Computed values

Crystal, Space group, System, Theory, Remark, Result, experiment
GaAlInScN4, Imma, -1.6% biaxial strain in the (010) plane, DFT-PBEsol, -, length of lattice vector a 6.039 Å; b 6.284 Å; c-axis length 8.539 Å; theoretical density 6.406 g/cm3; nearest-neighbor distance averaged over all atoms 2.100 Å; minimum first-shell coordination distance d_min of In 2.217 Å, -
Pb3Si4Ge7, Cm, -, DFT (LDA), -, calculated bandgap 0.00 eV, -
strontium niobium carbide SrNb2C2, P2/m, -3% biaxial strain in the (001) plane, DFT-PBEsol, -, calculated bandgap 0.00 eV, -
CdZnO2, P3m1, -2% uniaxial strain along [0001], DFT-PBEsol, without LO-TO splitting, highest optical phonon frequency at Γ 548 cm^-1, -
WIrCoNi intermetallic, Pmmm, -, DFT-PBEsol, without LO-TO splitting, highest optical phonon frequency at Γ 246 cm^-1, -
aluminum antimonide AlSb, R-3m, at 2 GPa, PET-OMAD-S (machine-learned potential), -, cell volume per atom 21.5 Å³/atom, AlSb (F-43m) at ambient pressure: volume 28.86 Å³/atom (diffraction)
tungsten molybdenum selenide WMoSe4, P-6m2, +1.5% biaxial strain in the (0001) plane, GFN1-xTB (tight binding), -, directional harmonic mean hole mass ⟨1/mh*⟩⁻¹ 0.615 mₑ; strain energy per atom 4.688 meV/atom; avg. in-plane stress (+ = tension) 2.519 GPa, -
beta-ThAs2, -, -, PET-OMat-S (machine-learned potential), -, cell volume per atom 24.3 Å³/atom, volume 23.86 Å³/atom (diffraction)